First-principles data

1. BiAg2Tl3Te4 (C2/m, No. 12): r²SCAN+rVV10 volume 31.1 Å³ per atom
2. Y3As2Te (P-3m1): r²SCAN+rVV10 volume 25.9 Å³ per atom
3. CdTi (P4/nmm, No. 129): r2SCAN volume 18.8 Å³ per atom; vs experimental value: volume = 18.88 Å³/atom (diffraction)
4. PtNa2H2 (I4/mmm, No. 139): r2SCAN volume 14.2 Å³ per atom